With DFT-HSE06, we obtain for O substituting for F (site 1 of 2) in AgBF4 [Cmcm] (1 in 24) a calculated width of the largest electronic gap close to EF of 2.962 eV, a calculated ε(lowest unoccupied) − ε(highest occupied) of 1.970 eV, a total spin moment per cell of 1 μ_B and a largest single-site spin moment (m_max) of 0.402 μ_B. Calculations on Cd substituting for In in Ba2In2O5 [P4/mmm] (1 in 8) with DFT-HSE06 (remark: doubtful) yield a calculated width of the largest electronic gap close to EF of 1.003 eV, a total spin moment per cell of 0.000 μ_B and a largest single-site spin moment (m_max) of 0.000 μ_B. Measurements on Ba2In2O5 (Ima2) find an optical gap of 2.94 eV (at an unstated temperature, by diffuse reflectance spectroscopy, on a polycrystal).